First-principles data

tetragonal YBi₂O₄Cl (P4/mmm); DFT (r2SCAN); yttrium phonon band centre 179 cm^-1; bismuth phonon band centre 115 cm^-1; oxygen phonon band centre 396 cm^-1; chlorine phonon band centre 116 cm^-1
monoclinic NdS₂ (P2₁/c); DFT (r2SCAN) (remark: 4f levels left out); energy above the ground-state hull 0.0 meV/atom; crystallographic density Dx 5.20 g/cm3; vs experiment: NdS2 (tetragonal): density = 5.34 g/cm³
hexagonal TbAuGe (P6₃mc); r2SCAN + SOC (remark: The undoped crystal's own electrons and holes change the coefficient by 10 μV/K or more up to 10²⁰ per cm³ at 300 K, up to 10²⁰ at 600 K and up to 10²⁰ at 900 K, and the second set's often at heavier doping and lower temperature too. Those values, of which some even have their sign reversed, hang on the overlap, and on giving electrons and holes the same relaxation time. r2SCAN can close a real gap. In the DFT code and without spin-orbit coupling, HSE06 gives these bands no gap); intrinsic σ/τ at 300 K 27 ×10¹⁸ per Ω m s; intrinsic σ/τ at 600 K 32 ×10¹⁸ per Ω m s; intrinsic σ/τ at 900 K 39 ×10¹⁸ per Ω m s
trigonal YAgP₂Se₆ (P3̄1c); r2SCAN+rVV10; % change in a per 1% change in cell volume 0.17; percentage lattice strain Δc/c at 1% volume dilatation 0.67
tetragonal Sr₂Cu₃O₄Cl₂ (I4/mmm), T = 600 K; DFT (r2SCAN); phonon thermal conductivity (κph) 2.1 W/m·K; isotopically pure lattice thermal conductivity 2.1 W/m·K; lattice contribution to the thermal conductivity with 100 nm grains 1.9 W/m·K; lattice thermal diffusivity 0.92 mm²/s; constant-volume heat capacity 2.31 MJ/(m³ K); heat-capacity-weighted anharmonic phonon linewidth as a percentage of frequency 6.8
monoclinic InCrCl₆ (C2), T = 300 K; r2SCAN+U+rVV10; lattice contribution to the thermal conductivity parallel to a 4.5 W/m·K; b-direction phonon thermal conductivity kph 4.3 W/m·K; lattice thermal conductivity along [001] 1.3 W/m·K
RuO2 (P42/mnm), O 1s core level, reference: IrO2, in space group 136; DFT (r2SCAN); EB referred to the Fermi level 529.26 eV; binding energy shift ΔEB -0.74 eV; initial-state core-level shift -0.69 eV; core-hole screening contribution to the binding energy shift -0.05 eV
monoclinic Ba₂CaUO₆ (P2₁/c), holes; HSE06 + SOC; absolute Seebeck coefficient S(T = 600 K) at doping level N = 1e+18 cm⁻³ 788 μV K⁻¹; absolute Seebeck coefficient S(T = 600 K) at doping level N = 1e+19 cm⁻³ 590 μV K⁻¹; absolute Seebeck coefficient S(T = 600 K) at doping level N = 1e+20 cm⁻³ 391 μV K⁻¹; absolute Seebeck coefficient S(T = 600 K) at doping level N = 1e+21 cm⁻³ 189 μV K⁻¹
rhombohedral CdAlSbSe (R3m); HSE06 + SOC; Seebeck coefficient at zero doping and T = 600 K -369 μV K⁻¹; Seebeck coefficient at zero doping and T = 900 K -286 μV K⁻¹
tetragonal Ba₅PtSe₄ (I4/mmm); r2SCAN + SOC (remark: The undoped crystal's own electrons and holes change the coefficient by 10 μV/K or more up to 10¹⁸ per cm³ at 900 K, and the second set's often at heavier doping and lower temperature too. Those values hang on the gap, and on giving electrons and holes the same relaxation time. r2SCAN usually makes a gap too narrow. HSE06 gives these bands a gap of 1.75 eV); intrinsic σ/τ at 900 K 0.0028 ×10¹⁸ per Ω m s
monoclinic Ho₂NiB₄O₁₀ (P2₁/c); r2SCAN+U (remark: without LO-TO splitting); highest phonon wavenumber at q = 0 (without LO–TO splitting) 1146 cm^-1
monoclinic Ag₂CuAlO₄ (P2/m); r2SCAN and HSE06; wavenumber of the highest-lying longitudinal polar phonon 644 cm^-1
orthorhombic BaZnGeSe₄ (Ama2); hybrid DFT (HSE06); high-frequency dielectric constant 5.45; RI 2.33; optical anisotropy Δn 0.233; below-gap reflectance 0.160; clamped-ion polarisability 28.5 Å³ per formula unit
KSe3 (C2); HSE06 + SOC; ratio of electrical conductivity to relaxation time along the highest-conductivity axis at 600 K without doping 0.00015 ×10¹⁸ per Ω m s; ratio of electrical conductivity to relaxation time along the highest-conductivity axis at 900 K without doping 0.011 ×10¹⁸ per Ω m s; electrical conductivity divided by relaxation time (undoped, second-best conducting axis, 600 K) 6.7e-05 ×10¹⁸ per Ω m s; electrical conductivity divided by relaxation time (undoped, second-best conducting axis, 900 K) 0.0046 ×10¹⁸ per Ω m s; intrinsic conductivity per relaxation time σ/τ at 600 K along the least conductive axis 6e-05 ×10¹⁸ per Ω m s; intrinsic conductivity per relaxation time σ/τ at 900 K along the least conductive axis 0.0045 ×10¹⁸ per Ω m s
rhombohedral Ta₃Sb(PO₄)₆ (R3); DFT (r2SCAN) (remark: without LO-TO splitting); highest phonon wavenumber at q = 0 (without LO–TO splitting) 1250 cm^-1
In3Ta3O6(BO3)2 (P-62m); hybrid DFT (HSE06); high-frequency dielectric constant 4.99; RI 2.23; optical anisotropy Δn 0.047; below-gap reflectance 0.146; clamped-ion polarisability 36.4 Å³ per formula unit
C54 RuAl₂, T = 300 K; DFT (r2SCAN); phonon thermal conductivity (κph) 18 W/m·K; isotopically pure lattice thermal conductivity 18 W/m·K; lattice contribution to the thermal conductivity with 100 nm grains 12 W/m·K; lattice thermal diffusivity 6.8 mm²/s; constant-volume heat capacity 2.58 MJ/(m³ K); heat-capacity-weighted anharmonic phonon linewidth as a percentage of frequency 0.72; vs experiment: thermal conductivity = 13 W/(m K) (polycrystal, 89% dense, 295 K, total conductivity of a poor electrical conductor)
orthorhombic Bi₂CuScS₅ (Cmc2₁); DFT (r2SCAN) (remark: signs depend on the cell's orientation); e15 component of the piezoelectric stress tensor -1.50 C/m²; e24 component of the piezoelectric stress tensor -0.10 C/m²; e31 component of the piezoelectric stress tensor -0.35 C/m²; e32 component of the piezoelectric stress tensor 0.06 C/m²; e33 component of the piezoelectric stress tensor -1.19 C/m²
rhombohedral Sc₃O₃(PO₄) (R3m), electrons; r2SCAN + SOC; absolute Seebeck coefficient S(T = 600 K) at doping level N = 1e+18 cm⁻³ -799 μV K⁻¹; absolute Seebeck coefficient S(T = 600 K) at doping level N = 1e+19 cm⁻³ -601 μV K⁻¹; absolute Seebeck coefficient S(T = 600 K) at doping level N = 1e+20 cm⁻³ -402 μV K⁻¹; absolute Seebeck coefficient S(T = 600 K) at doping level N = 1e+21 cm⁻³ -198 μV K⁻¹
hexagonal WSe₂ (P6₃mc); r2SCAN+rVV10; spontaneous polarization Ps 0.0 μC/cm2; upper-bound estimate of the polarization reversal barrier Eb 2.6 meV/atom; upper bound on the polar well depth 2.6 meV/atom; energy of the nonpolar reference structure relative to the polar phase 2.6 meV/atom
monoclinic Mg₃Nb₂O₈ (C2/m); DFT (r2SCAN); mass-specific isochoric heat capacity at 298 K 0.616 J/(g K)
Ca2NiTe4O10Cl2 (P-1); r2SCAN+U; rms displacement of Ca along the a axis at 298 K 0.093 angstrom; rms vibrational amplitude of Ca in the b direction at 298 K 0.097 angstrom; root mean square atomic displacement (Ca, ∥ c, 298 K) 0.108 angstrom; rms displacement of Ni along the a axis at 298 K 0.079 angstrom; rms vibrational amplitude of Ni in the b direction at 298 K 0.111 angstrom; root mean square atomic displacement (Ni, ∥ c, 298 K) 0.086 angstrom
FeSi4P4 (P1), electrons; r2SCAN + SOC (remark: The undoped crystal's own electrons and holes change the coefficient by 10 μV/K or more up to 10¹⁸ per cm³ at 900 K, and the second set's often at heavier doping and lower temperature too. Those values hang on the gap, and on giving electrons and holes the same relaxation time. r2SCAN usually makes a gap too narrow. HSE06 gives these bands a gap of 1.76 eV); absolute Seebeck coefficient S(T = 900 K) at doping level N = 1e+18 cm⁻³ -689 μV K⁻¹; absolute Seebeck coefficient S(T = 900 K) at doping level N = 1e+19 cm⁻³ -507 μV K⁻¹; absolute Seebeck coefficient S(T = 900 K) at doping level N = 1e+20 cm⁻³ -312 μV K⁻¹; absolute Seebeck coefficient S(T = 900 K) at doping level N = 1e+21 cm⁻³ -142 μV K⁻¹
orthorhombic HgP₂ (Pna2₁), T = 600 K; DFT (r2SCAN); cubic anharmonic force as a percentage of the harmonic force at classical thermal displacements 26; percent of heat-carrying phonon scattering due to four-phonon processes 27; off-diagonal contribution to lattice thermal conductivity in percent 11